DFT results

tin sesquioxide (C2/m) (-1% biaxial strain in the (001) plane) was studied in MACE-MPA-0+D3(BJ) (machine-learned potential) (remark: without LO-TO splitting), where its highest zone-center phonon equals 571 cm⁻¹. Within rVV10, RuNO2F6 (Cmmm) (at 3 GPa) (remark: doubtful: it relaxed to a cell whose proportions differ from the given one's by over 8%) is found to have a largest spin moment on one atom of 1.751 μB. OsSb4 (C222_1) was studied in r²SCAN (remark: without LO-TO splitting), where its highest zone-center phonon equals 214 cm⁻¹. strontium stannate (R-3) was studied in r²SCAN, where its formation energy equals -2.42 eV per atom. Within r²SCAN, Li2TaNbO6 (Amm2) (+0.5% biaxial strain in the (001) plane) is found to have a volume of 14.0 Å³ per atom. ordered HgSe0.8Te0.2 (R3m) was studied in r2SCAN+D3(BJ)-ATM, where its volume equals 30.3 Å³ per atom. BaAu3Si (R3m) was studied in r²SCAN, where its formation energy equals -0.61 eV per atom. Within r²SCAN, SrAuAg (P-6m2) is found to have a density of states within about 0.2 eV of the Fermi level of 0.326 states/eV per atom, a mean Fermi velocity of 7.642 10⁵ m/s, a Drude plasma energy (mean over directions) of 5.018 eV, a Drude plasma energy (in the basal plane) of 5.473 eV, a Drude plasma energy (along c) of 3.954 eV and a resistivity times mean free path, ρλ (mean over directions) of 18.00 10⁻¹⁶ Ω m². ScGaF6 (Fm-3m) was studied in PET-MAD-S 1.6 (machine-learned potential), where its longitudinal speed of sound in a polycrystal equals 7.344 km/s, its transverse speed of sound in a polycrystal equals 3.925 km/s and its elastic Debye temperature equals 531.3 K. Within PET-MAD-S 1.6 (machine-learned potential), MgSc3Ag2 (P4/mmm) (on the lattice of MgSc3Pd2) (remark: without LO-TO splitting) is found to have a highest zone-center phonon of 290 cm⁻¹. Within PBEsol, YbWO4 (Cmmm) (remark: doubtful; without LO-TO splitting) is found to have a highest zone-center phonon of 776 cm⁻¹. Within r²SCAN, SrCa3S4 (R-3m) is found to have a density of 2.885 g/cm³, a mean distance to the nearest neighbour of 2.879 Å, a lattice constant a of 4.089 Å, a lattice constant c of 40.09 Å and a mean distance from the Ca site to its 6 nearest neighbours of 2.866 Å. AgGeP (R3m) was studied in PBEsol on HSE06 bands + SOC (remark: doubtful), where its electron mobility at 300 K (mean over directions) equals 1558 cm²/(V s), its electron mobility at 300 K (in the basal plane) equals 1559 cm²/(V s) and its electron mobility at 300 K (along c) equals 1555 cm²/(V s). Within r²SCAN, Ag2SnF6 (P-31m) (remark: doubtful) is found to have a hole mass (harmonic mean over directions) of 2.886 m_e. Experimentally, unstrained NiTiO3 (R-3) has a saturation moment per atom of 0.446 μB (in a saturating field, 1.5 K, pulsed-field magnetisation). ilmenite-type nickel(II) titanate (-1.5% uniaxial strain along [0001]) was studied in r²SCAN (remark: not the ground state), where its magnetic moment equals 0.40 μB per atom. Ba5Te3SSe (Cm) (+3.6% shear strain between [001] and [010]) was studied in HSE06, where its computed smallest direct gap equals 2.689 eV, its energy relative to the unstrained cell equals 4.183 meV/atom and its shear stress equals 0.933 GPa. Within LDA, Te2Se (P6_3mc) (+2% uniaxial strain along [1-100]) is found to have a volume of 28.9 Å³ per atom. Within LDA, Al2SiGeP2 (Cm) is found to have an energy of mixing from AlSiP and AlGeP in the R3m structure of 17.04 meV/atom. Within rev-vdW-DF2, Sr2MgP2 (Cmc2_1) is found to have an electron effective mass of 0.19 electron masses. In experiments on ScS (Fm-3m), the volume is 17.23 Å³/atom (diffraction). ScS (P-6m2) was studied in HSE06, where its volume equals 17.9 Å³ per atom. YAl3O6 (R3) (+2.25% uniaxial strain along [0001]) was studied in r2SCAN+D3(BJ), where its volume equals 9.6 Å³ per atom. Within r²SCAN, ScNiF6 (R-3) (at 6 GPa) (remark: without LO-TO splitting) is found to have a highest zone-center phonon of 623 cm⁻¹. Within r²SCAN, MgYZn2Ga (I-4m2) is found to have a volume of 19.1 Å³ per atom. Sc3RbCu2O6 (C2/m) was studied in PBEsol (remark: doubtful: it relaxed to a cell whose proportions differ from the given one's by over 8%), where its electron effective mass equals 0.67 electron masses.